Calculated properties

S1 Te1 Ti1, 2D form / LDA (remark: doubtful) / electron work function 5.26 eV
Pt1 Se2, As substitutional on Se (AsSe) in a sheet, sublattice concentration 1/24 / PBE (remark: doubtful) / electron work function 5.34 eV
trigonal Au1 Cu1 Sn2 (11-20) surface [#164], t_film = 4.2 Å / RPBE / electron work function 4.20 eV
orthorhombic C3 Hf1 Ta2 (010) surface [#71], t_film = 4.5 Å / optB88-vdW / electron work function 3.39 eV
monoclinic Ag1 Al1 Cu1 (100) surface [#12], t_film = 19.7 Å / PBEsol / electron work function 4.63 eV
Fe1 La1 Si1, thin film exposing the (100) face, thickness ≈ 8 Å, indices referred to the ordered cell, Ce substituted for the outermost La / PBEsol / electron work function 3.55 eV
tetragonal Cr1 N2 Zr1 (110) surface [#123], t_film = 4.4 Å / PBEsol / electron work function 2.76 eV
TaN, (11-20) film, about 9 Å thick / PBEsol / electron work function 4.49 eV
Cu (111) surface, t_film = 12.6 Å / r2SCAN+D3(BJ) / electron work function 4.78 eV [experimental value: work function 4.9 eV (fcc, (111) face, STM local work function spectroscopy)]
monoclinic Se4 V1 Zr1 (010) surface [#7], t_film = 19.0 Å / PBEsol / electron work function 5.21 eV
ordered SiAs₀.₅P₀.₅, neutral As-site vacancy (VAs) (site 3 of 3) in a sheet, 36 atoms/cell / LDA (remark: doubtful) / electron work function 5.19 eV
orthorhombic ordered Ta₀.₅Nb₀.₅N (100) surface [#38], t_film = 4.4 Å / PBE / electron work function 4.11 eV
CoPd [R-3m], (10-10) surface, 3.9 Å film / r2SCAN+rVV10 / electron work function 4.66 eV
PtSn4 [Ccce], (110) surface, 8.4 Å film / PBEsol / electron work function 4.24 eV [experimental value: PtSn4 (orthorhombic PtSn4, Ccce): work function 4.7 eV (film, (010) face, photoemission secondary electron cut-off)]
orthorhombic Mo1 S4 Sn1 [#59], 2D form, 2-layer-thick film / PBE+D3(BJ) / electron work function 5.89 eV
monoclinic Ge1 Si3 Ti1 V1 (100) surface [#5], t_film = 6.2 Å / PBE / electron work function 4.28 eV
Nb (001) surface, t_film = 4.9 Å / PBEsol / electron work function 3.74 eV [experimental value: work function 4.02 eV (bcc, single crystal, (001) face)]
Pd4S [P-421c], (001) surface, 8.3 Å film / PBEsol / electron work function 4.83 eV
orthorhombic N3 Nb1 Ti1 Zr1 (010) surface [#44], t_film = 8.8 Å / rev-vdW-DF2 / electron work function 2.99 eV
hexagonal ordered Hf₀.₅Zr₀.₅N (11-20) surface [#187], t_film = 4.7 Å / PBE / electron work function 3.68 eV
orthorhombic Ge2 Th1 (100) surface [#65], t_film = 6.0 Å / r2SCAN+D3(BJ)-ATM / electron work function 4.04 eV
cubic Al1 Co1 Ni1 Ru1 (110) surface [#216], t_film = 8.1 Å / PBEsol / electron work function 4.74 eV
orthorhombic C1 N2 Ta3 (010) surface [#38], t_film = 13.5 Å / PBEsol / electron work function 4.68 eV
Y2C electride [R-3m], (11-20) surface, 3.6 Å film / r2SCAN / electron work function 2.64 eV [experimental value: Y2C (R-3m): work function 2.9 eV (polycrystal, photoelectron spectroscopy)]
löllingite (FeAs₂), (010) surface, t_film = 11.7 Å / LDA / electron work function 5.20 eV
PtNiGe2 [P21/m], (010) surface, 7.2 Å film / PBE / electron work function 4.66 eV
TaNb, (010) film, about 14 Å thick ({110} on the underlying cubic axes) / SCAN / electron work function 4.72 eV
orthorhombic Ni1 Si2 Ti1 (100) surface [#31], t_film = 5.7 Å / PBEsol / electron work function 4.49 eV
trigonal Au5 Cu1 Sn6 (10-10) surface [#164], t_film = 11.2 Å / vdW-DF-C09 / electron work function 4.31 eV
monoclinic Ni1 S1 Se1 (001) surface [#14], t_film = 11.4 Å / PBE / electron work function 4.75 eV
orthorhombic Mo1 Ta1 W1 (110) surface [#42], t_film = 3.9 Å / PBE / electron work function 4.22 eV
cubic Li1 Pd2 Sb1 (110) surface [#225], t_film = 11.3 Å / WC / electron work function 4.15 eV